DFT results

At the DFT (PBEsol) level, the indium gallium aluminum antimonide In$_2$GaAlSb$_4$ (Pmm2, No. 25) ((001) plane strained biaxially by +2%) shows a cell volume per atom of 32.3 Å³ per atom.

According to DFT (PBE), orthorhombic barium titanate ((001) plane strained biaxially by -3%) has a cell volume per atom of 12.8 Å³ per atom. Experimentally, unstrained BaTiO3 (Amm2) has a volume of 12.87 Å³/atom (diffraction).

At the DFT (PBEsol) level, the cobalt nickel silicide CoNi$_3$Si$_4$ (R3, No. 146) ((0001) plane strained biaxially by -0.5%) shows a cell volume per atom of 10.9 Å³ per atom.

According to GFN1-xTB (tight binding), Sn4GeSi3 (Pmm2) (+2.4% biaxial strain in the (010) plane) has a cell volume per atom of 28.1 Å³ per atom.

According to DFT (PBE), silica (P4$_1$2$_1$2, No. 92) (at 4 GPa) has a cell volume per atom of 12.7 Å³ per atom. Experiment gives SiO2 (P41212) at ambient pressure a volume of 14.11 Å³/atom (10 K, diffraction).

According to PET-OMat-S (machine-learned potential), CoP$_6$Te$_2$ (P-62m, No. 189) (remark: doubtful: it relaxed to a cell whose proportions differ from the given one's by over 8%) has a cell volume per atom of 21.8 Å³ per atom.

At the DFT-LDA level, the titanium ruthenium aluminum carbide Ti$_5$RuAlC$_3$ (R3m, No. 160) (+3% strain applied along the [0001] axis) shows a cell volume per atom of 12.3 Å³ per atom.

At the DFT (PBEsol) level, Na2NiCl4 (I41/amd) (+4.5% biaxial strain in the (001) plane) shows a cell volume per atom of 23.3 Å³ per atom.

At the DFT (PBE) level, Cd2SeS (P-4m2) (-0.75% biaxial strain in the (001) plane) shows a cell volume per atom of 27.5 Å³ per atom.

According to PET-OMAD-S+D3(BJ) (machine-learned potential), the indium gallium aluminum antimonide In$_3$GaAl$_2$Sb$_6$ (Cm, No. 8) ((100) plane strained biaxially by +1.6%) has a cell volume per atom of 31.2 Å³ per atom.

According to r2SCAN meta-GGA, Ruddlesden-Popper Sr$_2$ZrO$_4$ (+1% strain applied along the [110] axis) has a cell volume per atom of 15.6 Å³ per atom.

According to DFT-LDA, rock salt zirconium nitride (at 10 GPa) has a cell volume per atom of 11.2 Å³ per atom. When ZrN (Fm-3m) at ambient pressure is measured, the volume is 11.99 Å³/atom (diffraction).